Simulation summary

Rh3Sn4, thin (100)-oriented layer, approximately 12 Å thick, with Cu on the outermost Rh sites | HSE06 | theoretical Eg: 0.00 eV
ZnTaNO2 (space group No. 140) | HSE06 | theoretical Eg: 1.31 eV
Rh4Ni5, (100) film, about 8 Å thick ({110} on the underlying cubic axes) | HSE06 | theoretical Eg: 0.00 eV
HfTa2SnSe8 (space group No. 10), 2D sheet, 1 layer thick | HSE06+D3(BJ) | theoretical Eg: 0.00 eV
Ba2SrAg(010) slab (space group No. 62), 11.1 Å thick film | HSE06 | theoretical Eg: 0.00 eV
Mg2Pd10Al3Ga (space group No. 38) | SG4 | theoretical Eg: 0.00 eV
Si2GeSn (space group P2/m), (100) surface, 6.7 Å film, hydrogen-capped | HSE06 | theoretical Eg: 0.96 eV
In5GaSe3S3 (space group No. 8), 2D sheet, 2L | HSE06+D3 | theoretical Eg: 2.07 eV
Mg2Pt4Pd2B (space group I4/mmm), (101) surface, 9.3 Å film | v2-sregTM | theoretical Eg: 0.00 eV
PbBi2Po4 (space group R-3m) | HISS | theoretical Eg: 0.36 eV
CuGaGe(110) slab (space group No. 216), 6.1 Å thick film | HISS+SOC | theoretical Eg: 0.00 eV
MgLaPdAg (space group R3m), (11-20) surface, 7.0 Å film | r2SCAN | theoretical Eg: 0.00 eV
Ir2RhAl8, (001) film, about 11 Å thick (on the ordered crystal's own axes), with Ga for the outermost Al | r2SCAN | theoretical Eg: 0.00 eV
Ag8In(001) slab (space group No. 139), 6.2 Å thick film | HSE06 | theoretical Eg: 0.00 eV
Mg5Zr2Ta2 (space group No. 71) | HSEsol | theoretical Eg: 0.00 eV
AlB2-type UB2(10-11) slab, 11.0 Å thick film | HSE06 | theoretical Eg: 0.00 eV [measured: bulk UB2 (P6/mmm): band gap = 0 eV (a metal, no gap)]